| compound | symmetry | system | experiment | functional | remark | volume [A^3/atom] |
|---|---|---|---|---|---|---|
| monoclinic Sb₂RuFeO₆ | Cm, no. 8 | under uniaxial strain of -3% in the [100] direction | - | r2SCAN meta-GGA | - | 13.2 |
| tetragonal gold nickel arsenide Au₅NiAs | P4/mmm, no. 123 | - | - | MACE-MPA-0 (machine-learned potential) | - | 18.3 |
| tetragonal scandium nickel manganese germanide Sc₂Ni₃MnGe₄ | P4̄m2, no. 115 | - | - | MACE-MPA-0 (machine-learned potential) | - | 15.5 |
| rhombohedral PdAgSn₆ intermetallic | R3̄, no. 148 | - | - | DFT (PBEsol) | - | 24.3 |
| cubic rubidium magnesium cadmium fluoride Rb₂MgCdF₆ | Fm3̄m, no. 225 | +2% (001) biaxial strain | - | r2SCAN meta-GGA | - | 15.5 |
| tetragonal MnFe₂Pt₂Ni₅ intermetallic | P4mm, no. 99 | under uniaxial strain of -2.4% in the [001] direction | - | PET-OMat-S (machine-learned potential) | - | 12.3 |
| Y7LuC3N | R3m | at 3 GPa | - | HSE06 hybrid DFT | - | 21.3 |
| monoclinic C₆H₄Br₂O₂S | Pc, no. 7 | - | - | rVV10 | - | 13.3 |
| trigonal thallium telluride Tl₂Te | P3̄m1, no. 164 | +3% (0001) biaxial strain | unstrained Tl2Te (C2/c): volume 32.68 Å³/atom (293 K, diffraction) | MACE-MPA-0 (machine-learned potential) | - | 39.0 |
| monoclinic C₂H₂Cl₄ | P2₁/c, no. 14 | at 1.5 GPa | - | rVV10 | - | 15.9 |
| LaCuGe | P-6m2 | - | - | WC | - | 21.3 |
| orthorhombic MgBe₃S₃Se | Pmm2, no. 25 | - | - | DFT (PBEsol) | - | 16.7 |
| triclinic CaBaP₂Te₃Se₃ | P1, no. 1 | - | - | DFT-LDA | doubtful: it relaxed to a cell whose proportions differ from the given one's by over 8% | 28.1 |
| cubic cesium lithium iridium oxide Cs₂LiIrO₆ | Fm3̄m, no. 225 | - | - | r2SCAN meta-GGA | - | 15.4 |
| HfZrSe2Te2 | P-3m1 | -0.5% biaxial strain in the (0001) plane | - | r²SCAN+D3(BJ) | - | 27.9 |
| orthorhombic Zr₂N₂Te | Immm, no. 71 | - | - | DFT-LDA | - | 18.6 |